First-principles data

Task: estimate the PBE0@PBE result for the Ge₆Si (100) surface in C2/m, no. 12 (16.3-Å-thick slab passivated with hydrogen).
Answer: theoretical smallest direct gap 2.074 eV

Q: What does HSE06@PBE give for the GeSiO₄ (010) surface in Cmmm, no. 65 (t_film = 9.2 Å)?
A: The theoretical smallest direct gap is 3.788 eV.

Q: What does r²SCAN+D4 give for MgZn₄S₅ in Imm2, no. 44?
A: The theoretical smallest direct gap is 2.901 eV.

Task: estimate the HSE03 result for the (11-20) surface of ScGaAlN3 in P3m1 (9.7 Å film).
Answer: theoretical smallest direct gap 2.787 eV

Q: What does hybrid DFT (HSE06) give for a sheet of BiSbSeTe2 in R3m (1 layer)?
A: The theoretical smallest direct gap is 1.456 eV.

Task: estimate the DFT (LDA) result for a two-dimensional (2D) nanosheet of WS₂ in P6₃/mmc, no. 194 (4L).
Answer: theoretical smallest direct gap 1.910 eV
Experiment gives WS2 (P63/mmc) a smallest direct gap of 1.97 eV (roughly, as the A exciton's energy, at an unstated temperature, by spectroscopic ellipsometry, on exfoliated multilayer flakes).

Q: What does r²SCAN+rVV10 give for a sheet of AuH4CoO4 in P-1 (1 layer)?
A: The theoretical smallest direct gap is 1.117 eV.

Q: What does r²SCAN+D3(BJ) give for InGaS₃ in Cm, no. 8?
A: The theoretical smallest direct gap is 1.349 eV.
As measured, InGaS3 (P61) has a band gap of 2.73 eV (imaging spectroscopic ellipsometry).

Q: What does HSE06@PBE give for a two-dimensional (2D) nanosheet of Mo₃SSe₃Te₂ in Cm, no. 8 (2L)?
A: The theoretical smallest direct gap is 1.790 eV.

Task: estimate the DFT-PBE result for the (110) surface of Ba2Te3 in I41md (4.7 Å film).
Answer: theoretical smallest direct gap 1.319 eV

Task: estimate the PBE+D3(BJ) result for WMoS₄ in Cm, no. 8.
Answer: theoretical smallest direct gap 1.168 eV
Experiment gives WMoS4 (alloy, P63/mmc) a smallest direct gap of 1.85 eV (photoluminescence).

Task: estimate the hybrid DFT (HSE06) result for the AlBN₂ (112̄0) surface in P3m1, no. 156 (t_film = 7.1 Å).
Answer: theoretical smallest direct gap 3.623 eV

Task: estimate the HSE06@PBE result for the Cd₂SeTe (112̄0) surface in P3m1, no. 156 (t_film = 6.7 Å).
Answer: theoretical smallest direct gap 2.457 eV

Q: What does HSE06@PBE give for the Cd₂SSe (101̄0) surface in P6₃mc, no. 186 (t_film = 7.3 Å)?
A: The theoretical smallest direct gap is 1.881 eV.

Task: estimate the HSE06@PBE result for the Ga₂AlPAs₂ (112̄0) surface in P3m1, no. 156 (t_film = 7.9 Å).
Answer: theoretical smallest direct gap 2.153 eV

Task: estimate the rSCAN result for SrAgSF in P4/nmm.
Answer: theoretical smallest direct gap 1.678 eV

Q: What does DFT-PBE give for the K₂ClBr (112̄0) surface in R3̄m, no. 166 (t_film = 9.2 Å)?
A: The theoretical smallest direct gap is 3.999 eV.

Task: estimate the DFT-PBEsol result for the PbSnTe₂ (110) surface in P4/mmm, no. 123 (t_film = 6.4 Å).
Answer: theoretical smallest direct gap 0.717 eV

Q: What does vdW-DF2 give for the (11-20) surface of wurtzite ZnS in P63mc (3.8 Å film)?
A: The theoretical smallest direct gap is 3.076 eV.
When bulk ZnS (2H, P63mc) is measured, the band gap is 3.91 eV (2 K, gap at Gamma).

Task: estimate the MS2 result for the GaAl₂As₂P (010) surface in Cm, no. 8 (t_film = 4.0 Å).
Answer: theoretical smallest direct gap 2.385 eV

Q: What does PBE0@PBE give for CsBSe₃ in P2₁/c, no. 14?
A: The theoretical smallest direct gap is 3.427 eV.

Task: estimate the HSE06@PBE result for Sb₂S₃ in C2/m, no. 12.
Answer: theoretical smallest direct gap 1.581 eV
In experiments on Sb2S3 (Pnma), the smallest direct gap is 1.72 eV (single crystal, optical absorption).

Q: What does r²SCANh give for the BaBiO₂Cl (100) surface in Cmcm, no. 63 (t_film = 11.6 Å)?
A: The theoretical smallest direct gap is 3.060 eV.
When bulk BaBiO2Cl (Cmcm) is measured, the band gap is 3.71 eV (powder, UV-vis diffuse reflectance).

Task: estimate the DFT-PBE result for the CuInPI (112̄0) surface in R3m, no. 160 (t_film = 14.5 Å).
Answer: theoretical smallest direct gap 0.927 eV